| Compound | Space group | Case | Functional | Remark | Result | observed |
|---|---|---|---|---|---|---|
| WMo3S8 | Cm | - | DFT (PBE) | doubtful | electron effective mass m* 0.60 m0 | - |
| wurtzite indium monophosphide | - | - | MACE-MPA-0+D3(BJ) (machine-learned potential) | - | formation energy per atom -0.17 eV/atom | InP (F-43m): formation enthalpy = -70.2 kJ/mol (give or take 0.023, from red phosphorus, at 298 K, by solution calorimetry in liquid tin) |
| calcite-type indium(III) borate | #167 | - | GW (G0W0 from PBE) | - | calculated band gap 4.49 eV | band gap = 5.4 eV (powder) |
| trigonal AlYO3(11-20) surface | #156 | 5.0 Å film | DFT (PBEsol) | - | EA 2.62 eV | - |
| nickel | - | (111) surface slab, about 10 Å thick, with Au for the outermost Ni | DFT (PBE) | - | calculated band gap 0.00 eV | - |
| rhombohedral Cu4Al | #166 | - | r2SCAN meta-GGA | - | near-Fermi-level density of states (DOS, window half-width ≈ 0.2 eV) 0.283 states/eV per atom | - |
| zinc thioindate | - | neutral vacancy on the Zn sublattice (VZn) in a sheet, 28-atom cell | HSEsol | doubtful | IP 7.38 eV | - |
| tetragonal ordered Hf0.5Ti0.5N | #123 | N-site H (HN) (next to 4 Hf and 2 Ti), under +2% of biaxial strain in the (001) plane, 1 in 16 | DFT (PBEsol) | - | unit cell dimension a 3.158 angstrom; c 4.337 angstrom; mean dopant-site bond length (CN = 6) 2.234 angstrom; atomic volume change ΔΩ/Ω_0 -0.021 % | - |
| In3AlGa2P3As3 | P31m | (10-10) surface, 18.5 Å film | PET-OMAD-S+D3(BJ) (machine-learned potential) | - | surface energy per unit area 0.73 J/m^2 | - |
| rhombohedral Sb2SeTe2 | #160 | - | r2SCAN+D3(BJ) | - | electron effective mass m* 0.11 m0 | - |
| TiMoP2 | Imm2 | Cl substituting for P (next to 4 Mo and 2 Ti), 1 in 18 | r2SCAN meta-GGA | - | substitution energy E_sub 1.80 eV | - |
| tetragonal ordered Mg0.5Zn0.5O | #123 | Zn-site In (InZn), 10% In | DFT (PBE) | - | unit cell dimension a 3.071 angstrom; c 4.336 angstrom; mean dopant-site bond length (CN = 6) 2.202 angstrom; atomic volume change ΔΩ/Ω_0 3.140 % | - |
| Ga2NP | R3m | (11-20) surface, 5.3 Å film | DFT (PBE) | - | average nearest-neighbor distance 2.030 angstrom; separation of the film's two opposite outermost atomic planes 4.380 angstrom; minimum atomic pair distance r_min 1.881 angstrom | - |
| rhombohedral TlPb(11-20) surface | #166 | 5.1 Å film | DFT-LDA | - | work function φ 4.18 eV | - |
| trigonal ordered HfTa0.5Nb0.5N2 | #156 | neutral vacancy on the Hf sublattice (VHf) (site 2 of 2), 32-atom cell | BLYP | - | near-Fermi-level density of states (DOS, window half-width ≈ 0.4 eV) 0.308 states/eV per atom | - |
| Pb5SeTe4 | R-3m | (11-20) surface, 4.5 Å film | HSEsol | - | calculated band gap 1.61 eV | - |
| monoclinic ordered Mg0.5Cd0.5ZnSiO4 | #5 | - | DFT-LDA | doubtful: it includes the strain energy of another functional's geometry | formation energy per atom -2.47 eV/atom | - |
| trigonal molybdenum sulfoselenide | #164 | neutral interstitial H (H(i)), under +3.6% of biaxial strain in the (0001) plane (on the ordered crystal's own axes), 24-atom cell | rev-vdW-DF2 | - | largest host-atom relaxation distance 0.033 angstrom | - |
| orthorhombic TiNb2CN2(010) surface | #44 | 6.5 Å film | optB88-vdW | - | work function φ 3.38 eV | - |
| rhombohedral scandium trichloride | #148 | free-standing 2D crystal, 1 layer | DFT-LDA | - | IP 8.32 eV | - |
| orthorhombic CsRb6Na5O12 | #25 | - | r2SCAN meta-GGA | - | electron effective mass m* 2.06 m0 | - |
| triclinic Si10GeCSn8 | #1 | - | PET-OMat-S (machine-learned potential) | - | polycrystalline shear wave velocity 2.758 km s⁻¹; Debye temperature from elastic wave velocities 313.9 K | - |
| monoclinic ordered W0.5Mo0.5S0.5Se1.5 | #8 | - | DFT (PBE) | - | direction-averaged hole mass m_h (harmonic mean) 0.820 m0 | - |
| GaY3N4 | P3m1 | neutral N vacancy (site 2 of 4), 32-atom cell, from the pure elements | DFT (PBE) | - | defect formation enthalpy ΔH_f 2.25 eV | - |
| cubic ordered Mg0.5Cd0.5In2O4 | #216 | O-site F (FO) (next to 3 In and 1 Mg), 12.5% F | DFT (PBEsol) | - | unit cell dimension a 9.206 angstrom; mean dopant-site bond length (CN = 4) 2.377 angstrom; atomic volume change ΔΩ/Ω_0 3.909 % | - |
| In2Ga2AlP5 | R3m | (11-20) surface, 7.9 Å film | DFT (PBEsol) | - | EA 4.16 eV | - |
| FeCu | P4/mmm | (110) surface, 3.5 Å film | DFT (PBEsol) | - | near-Fermi-level density of states (DOS, window half-width ≈ 0.2 eV) 1.079 states/eV per atom; spin polarization around the Fermi energy -73.46 %; largest on-site spin moment 2.706 μB | - |
| Ni3Fe | - | (111) surface slab, about 8 Å thick, with Co for the outermost Ni | DFT (PBE) | - | near-Fermi-level density of states (DOS, window half-width ≈ 0.2 eV) 0.985 states/eV per atom; largest on-site spin moment 2.763 μB | - |
| hexagonal In6GaSb | #187 | neutral interstitial H (H(i)), 24-atom cell | DFT (PBE) | - | near-Fermi-level density of states (DOS, window half-width ≈ 0.4 eV) 0.468 states/eV per atom | - |
| WSiC2 | P3m1 | (11-20) surface, 7.7 Å film | r2SCAN meta-GGA | - | near-Fermi-level density of states (DOS, window half-width ≈ 0.2 eV) 0.334 states/eV per atom | - |
| orthorhombic ordered CuCl0.5I0.5 | #26 | - | DFT (PBE) | without LO-TO splitting | highest phonon wavenumber at q = 0 (without LO–TO splitting) 212 cm-1 | - |
| magnesite (magnesium carbonate) | - | neutral interstitial Li (Li(i)), 40-atom cell | HSE06@PBE | - | calculated maximum gap around the Fermi energy 3.391 eV; calculated ε(lowest unoccupied) − ε(highest occupied) 2.952 eV; net spin magnetization integrated over the cell 1 μB; largest on-site spin moment 0.244 μB | - |